DFT results

YPd2Al (space group P6_3/mmc)
functional: GGA-PBEsol
density of states within about 0.2 eV of the Fermi energy: 0.560 states/eV per atom
Hill shear modulus: 41.74 GPa
E_Hill: 111.8 GPa
stiffness matrix element C11: 183.3 GPa
stiffness matrix element C12: 102.7 GPa
stiffness matrix element C13: 80.02 GPa

PdCu2Te6 (space group P-31m)
functional: HSE06
density of states within about 0.2 eV of the Fermi energy: 0.387 states/eV per atom

In2B3N3P2 (space group I-4m2)
functional: rSCAN
E_form: -0.05 eV per atom

Mg2As2O7 (space group P-1)
functional: MACE-MPA-0 (machine-learned potential)
E_form: -2.02 eV per atom

Na2TlInBr4 (space group Imma)
functional: SCAN0
computed VBM–CBM gap: 3.92 eV

orthorhombic BeSiN2 (space group Pna21)
functional: PBEsol+D3(BJ)
computed VBM–CBM gap: 5.02 eV

Y3Sc2GaN6 (space group Pmm2)
functional: TPSSh
computed VBM–CBM gap: 1.00 eV

ScSb3S2Se2Te2 (space group Cm)
functional: PET-MAD-S 1.6 (machine-learned potential)
remark: doubtful: it includes the strain energy of another functional's geometry
E_form: -0.66 eV per atom

Ba3V2O3S4 (space group P63)
functional: HSE06
mean atomic volume: 22.5 Å³ per atom
expt.: volume 22.12 Å³/atom (293 K, diffraction)

LaZn2 (space group Imma), biaxial ε_∥ = +0.75%, (010) plane
functional: GGA-PBEsol
a: 4.639 angstrom
lattice parameter b: 7.473 angstrom
c: 7.338 angstrom
calculated density: 7.041 g cm⁻³
average distance from each atom to its closest neighbor: 2.762 angstrom
shortest bond length from Zn to its first coordination sphere: 2.588 angstrom
expt.: LaZn2 (Imma): a = 4.677, b = 7.615, c = 7.749 Å (diffraction, on the paper's own axes)

Ca2UAs2O10 (space group C2/m)
functional: GGA-PBEsol
E_form: -2.29 eV per atom

Co4Ga3Sn (space group P4/mmm)
functional: PET-OMat-S (machine-learned potential)
mean atomic volume: 12.9 Å³ per atom